DFT results

formula & space group & case & experiment & theory & remark & result \\
\hline
CsCl-type TmCd & Pm-3m & - & - & vdW-DF2 & - & longitudinal speed of sound 3.07 km/s; transverse speed of sound 1.58 km/s; Debye temperature 171 K \\
tetragonal YNaTe4O10 & No. 133 & - & - & revTPSS & - & computed band gap 3.2 eV \\
monoclinic cadmium tetraphosphide & No. 14 & r2SCAN-optimized structure & band gap = 0.91 eV & r2SCAN0 & - & computed least direct gap 1.96 eV \\
FeB-type manganese monoboride & No. 62 & - & a = 5.56, b = 2.977, c = 4.145 Å (diffraction, on the paper's own axes) & vdW-DF3-opt2 & - & lattice constant a 5.409 Å; lattice constant b 2.969 Å; lattice constant c 4.091 Å \\
MnWO4 & P2/c & - & - & HSEsol & - & isotropic shear modulus 56.8 GPa; isotropic Young's modulus 151 GPa; isotropic Poisson's ratio 0.329; elastic constant C11 218 GPa; elastic constant C12 103 GPa; elastic constant C13 117 GPa \\
half-Heusler BiPtLu & - & - & - & HSE06+D3 & - & volume 23 Å³ per atom \\
BaMn2P2 & I4/mmm & - & - & vdW-DF3-opt2 & - & elastic constant C33 122 GPa; elastic constant C44 55.2 GPa; elastic constant C66 83.4 GPa \\
monoclinic calcium gadolinium oxoborate & No. 8 & - & a = 8.105, b = 16.032, c = 3.56 Å (295 K, powder XRD, on the paper's own axes) & r2SCAN0 & - & lattice constant a 8.050 Å; lattice constant b 15.941 Å; lattice constant c 3.545 Å; cell angle β 101.35 degrees \\
CaSnSiO5 & C2/c & - & - & PBE0 & - & energy of formation -2.6 eV per atom \\
cubic perovskite barium zirconium oxide & - & - & highest zone-centre phonon = 516 cm⁻¹ (cubic perovskite, single crystal, infrared reflectivity with Kramers-Kronig analysis) & r2SCAN0 & without LO-TO splitting & top optical phonon 511 cm⁻¹ \\
tetragonal Au2LaGe2 & No. 139 & - & - & vdW-DF2 & - & energy of formation -0.5 eV per atom \\
Tl3AsS4 & Pnma & - & band gap = 1.8 eV & DFT-LDA & - & computed band gap 0.9 eV \\